Crystal; Symmetry; System; Theory; Remark; Result; observed
RbPbSbCl6; P312; at p = 1 GPa; DFT (LDA); -; calculated min. direct gap 2.757 eV; -
CdSnGeZnSe4; Pm; -; evGW0@r2SCAN; doubtful: differences from other cells or methods may come from unequal k-meshes, smearings or other settings; calculated min. direct gap 1.666 eV; -
lanthanum yttrium oxide (La5YO9); P31m; -; r2SCAN0; -; calculated min. direct gap 6.425 eV; -
BNbO4; I-4; -; LDA+U; -; calculated min. direct gap 4.635 eV; -
anatase-type TaNO; -; biaxially strained by +1.5% in the (001) plane, cell otherwise fixed; WC; -; calculated min. direct gap 1.858 eV; unstrained TaNO (C2/m): smallest direct gap = 2.59 eV (powder, optical)
Ag3AsS4 (silver thioarsenate); I-42m; -; HISS; -; calculated min. direct gap 2.286 eV; -
cesium copper selenide (CsCuSe); Cmcm; ε_[100] = -1.2%, uniaxial; optPBE-vdW; -; calculated min. direct gap 1.672 eV; -
W2STe3; P-3m1; -; r2SCAN+rVV10; doubtful: the gap is so narrow that the bands may be crossed or inverted; calculated min. direct gap 1.106 eV; -
LiKSO4; I-4; -; hybrid DFT (HSE06); -; calculated min. direct gap 7.166 eV; -
ordered InP0.2Sb0.8; I-4; -; B3PW91; -; calculated min. direct gap 0.618 eV; -
lanthanum copper indium oxide (LaCu2InO4); P-3m1; biaxially strained by +1.5% in the (0001) plane; HISS+SOC; -; "calculated min. direct gap 3.103 eV; strain-induced change in total energy 4.002 meV/atom; half-trace of the in-plane stress tensor (compression negative) 2.663 GPa"; -
tetragonal copper cadmium germanium selenide; -; biaxially strained by -3.6% in the (001) plane; evGW0@r2SCAN; -; calculated min. direct gap 0.469 eV; unstrained Cu2CdGeSe4 (tetragonal stannite, I-42m): band gap = 1.2 eV (single crystal, 300 K, optical absorption)
Al3NP2; Imm2; -; hybrid DFT (HSE06); -; calculated min. direct gap 1.088 eV; -
lead bismuth hafnium oxide (PbBi2HfO6); R3; -; hybrid DFT (HSE06); -; calculated min. direct gap 3.599 eV; -
C3BrN; P2_1/m; -; DD-r2SCANH; -; calculated min. direct gap 6.406 eV; -
LiO (lithium peroxide); P-62m; -; hybrid DFT (HSE06); -; calculated min. direct gap 4.995 eV; LiO (P63/mmc): optical gap = 3.0 eV (powder, 295 K, UV/Vis diffuse reflectance)
calcium indium gallium telluride (Ca2In3GaTe8); Pm; biaxially strained by +2.4% in the (010) plane; hybrid DFT (HSE06); -; "calculated min. direct gap 1.752 eV; strain-induced change in total energy 7.112 meV/atom; half-trace of the in-plane stress tensor (compression negative) 1.331 GPa"; -
Sr4Br3Cl5; Pm; -; DSH; -; calculated min. direct gap 8.044 eV; -
silver copper titanium telluride (Ag2Cu2TiTe4); I-42m; biaxially strained by +1.5% in the (001) plane; DFT-PBEsol; -; calculated min. direct gap 1.069 eV; -
AlB5P5As; Pm; ε_[010] = +2%, uniaxial; AM05; doubtful: the gap is so narrow that the bands may be crossed or inverted; calculated min. direct gap 0.224 eV; -
Be4S3O; P-43m; -; DFT (r2SCAN); -; calculated min. direct gap 2.979 eV; -
Ag2Bi2S3Se; C2; -; DFT (r2SCAN); -; calculated min. direct gap 0.855 eV; -
GaAlN2; P3m1; -; hybrid DFT (HSE06); -; calculated min. direct gap 4.225 eV; -
KO3Cl phase II; R3m; -; DFT-PBEsol; -; calculated min. direct gap 5.023 eV; KO3Cl (P21/m): band gap = 8.0 eV (reflection and photoemission yield spectra)
Ga2Al3PSb4; R3m; -; B3LYP; -; calculated min. direct gap 0.872 eV; -
beta-lithium antimonide; -; [110], [001] shear strain component = +2.4%; RS-DDH; -; calculated min. direct gap 2.959 eV; Li3Sb (Fm-3m): smallest direct gap = 3.1 eV (film, optical)
ordered Sn0.5Ge0.5; C2/m; at p = 8 GPa; hybrid DFT (HSE06); -; calculated min. direct gap 0.682 eV; -
arsenopyrite-type iridium pernitride; -; uniaxial strain ∥ [100]: +1.5%, transverse dimensions constant; hybrid DFT (HSE06); -; "calculated min. direct gap 1.810 eV; strain-induced change in total energy 5.296 meV/atom; uniaxial stress σ (positive in tension) 12.38 GPa"; -
Te4As3PI4; P3m1; ε_[1-100] = +1.6%, uniaxial; HSE06+D3(BJ); -; calculated min. direct gap 1.429 eV; -
MgInAlSe4; I-4; +1% biaxial strain in the (110) plane; DD-RSH-CAM; -; calculated min. direct gap 3.319 eV; -
In2AlAs2Sb; Imm2; -; hybrid DFT (HSE06); -; "calculated min. direct gap 0.650 eV; hole effective mass mh* harmonically averaged over directions 0.112 mₑ"; -
NaAsTe2; R3m; -; hybrid DFT (HSE06); -; calculated min. direct gap 1.605 eV; -